Computed values

According to HISS+SOC, tetragonal SrAuGaN (P4/nmm, #129) (remark: doubtful) has a density of states within about 0.2 eV of the Fermi level of 0.183 states/eV per atom.

At the r²SCAN level, rhombohedral ordered W₁.₅Mo₁.₅Al (R32, #155) shows a formation energy of -0.17 eV per atom.

According to SG4, tetragonal Ca₈AgPd₃ (P422, #89) has a volume of 27.5 Å³ per atom.

At the LDA (VWN) level, antifluorite K2O (Fm-3m) shows a computed smallest direct gap of 2.244 eV.

According to r2SCAN+D3(BJ), monoclinic Au₂AsPSe₈ (C2, #5) has a volume of 26.3 Å³ per atom.

According to SevenNet-0 (machine-learned potential), hexagonal La₂GaAl₂Ge (P6̄m2, #187) (+1% biaxial strain parallel to (0001), zero out-of-plane strain) has a lowest optical phonon at the zone centre (negative if imaginary) of 50.11 cm⁻¹.

At the r²SCAN level, Ti2Cr (Cmcm) (-1.5% biaxial strain in the (001) plane) (remark: without LO-TO splitting) shows a highest zone-center phonon frequency of 290 cm⁻¹.

At the TM level, tetragonal MoGaSb (I4mm, #107) (lattice fixed to that of MoAlSb) shows a density of states within about 0.2 eV of the Fermi level of 0.154 states/eV per atom and a mean Fermi velocity of 3.435 10⁵ m/s.

At the PBEsol level, monoclinic CuAl₂Se₃Cl (Cm, #8) shows a formation energy of -0.80 eV per atom.

According to MACE-MPA-0 (machine-learned potential), rhombohedral Sr₂Al₃Sn (R3̄m, #166) has a volume of 25.0 Å³ per atom.

According to BLYP, Y3AlSb4 (R3m) has a volume of 41.0 Å³ per atom.

At the r²SCAN level, rhombohedral ordered In₀.₈Ga₀.₂P₀.₆As₀.₄ (R3m, #160) ([112̄0] axis strained uniaxially by +1.5%) shows a volume of 25.9 Å³ per atom.

According to optB86b-vdW, tetragonal SrRuGa (P4/nmm, #129) has a formation energy of -0.27 eV per atom.

According to HSE06, cubic Nb₃CuN (Pm3̄m, #221) has a computed band gap of 0.00 eV.

According to PBEsol, tetragonal Ag₄NiAu (P4/mmm, #123) has a formation energy of 0.07 eV per atom.

At the sX-LDA level, wurtzite indium arsenide (P6₃mc, #186) (-3% biaxial strain parallel to (0001)) shows a computed band gap of 0.16 eV. Measurements on InAs (wurtzite, P63mc) find a band gap of 0.48 eV (nanostructure, 10 K, polarized photocurrent spectroscopy).

According to r²SCAN, Ga2SeTe2 (Cc) has a shortest distance from Ga to its first shell of neighbours of 2.353 Å and a longest distance from Ga to its first shell of neighbours of 2.691 Å.

According to PET-OMat-S (machine-learned potential), tetragonal Y₃ZnAlIn (I4/mmm, #139) has a bulk modulus of 60 GPa.

At the r2SCAN+D3(BJ) level, monoclinic ordered Hf₀.₅Ti₀.₅Te₂ (P2/m, #10) (at a pressure of 6 GPa) shows a density of states within about 0.2 eV of the Fermi level of 0.320 states/eV per atom.

According to PBEsol, ZnMoN2 (P63/mmc) has a bulk modulus of 277 GPa.

According to r2SCAN+D3(BJ), stannite silver zinc tin sulfide (remark: doubtful: it includes the strain energy of another functional's geometry) has a formation energy of -0.52 eV per atom.

At the PET-MAD-S 1.6 (machine-learned potential) level, cubic NaIr₂ (Fd3̄m, #227) shows a volume of 16.8 Å³ per atom.

According to PBEsol, tetragonal Ni₃ZnAl₂ (P4/mmm, #123) has a bulk modulus of 172 GPa.

According to PBEsol, trigonal MgBeAsH (P3m1, #156) (lattice fixed to that of MgBePH) (remark: without LO-TO splitting) has a highest zone-center phonon frequency of 1577 cm⁻¹.